Re2MoTi (Fm-3m) by r²SCAN -> bulk modulus B 291 GPa
Hf4O (Cmce) by r2SCAN+rVV10 -> bulk modulus B 149 GPa
Ba3Pt2Zn2As4 (C2/m) by r²SCAN -> bulk modulus B 50 GPa
ordered TiGe0.75Si0.25 (P21/m) by GGA-PBEsol -> bulk modulus B 143 GPa
Ti63Ga (Fmm2) by r²SCAN -> bulk modulus B 118 GPa
6R-CaSi2 by r2SCAN+rVV10 -> bulk modulus B 68 GPa
α-MgSO4 by r2SCAN+rVV10 -> bulk modulus B 81 GPa [measured: bulk modulus 64.11 GPa (neutron powder diffraction to 6.4 GPa at room temperature)]
In2Ge2O7 (Fd-3m) by r²SCAN -> bulk modulus B 229 GPa
Zr2Zn2In (Cmmm) by r²SCAN -> bulk modulus B 110 GPa
NbErN2 (R-3m) by r²SCAN -> bulk modulus B 253 GPa
TaNiB (Cmcm) by r²SCAN -> bulk modulus B 273 GPa
SnZnRb2Se4 (I-4) by r²SCAN -> bulk modulus B 24 GPa
VPtO4 (I41md) by r2SCAN+U+rVV10 -> bulk modulus B 269 GPa
Bi4TiBa4 (P-43n) by r2SCAN+rVV10 -> bulk modulus B 32 GPa
orthorhombic NiMo2B2 by r²SCAN -> bulk modulus B 315 GPa
Ir2Nb (I41/amd) by r²SCAN -> bulk modulus B 309 GPa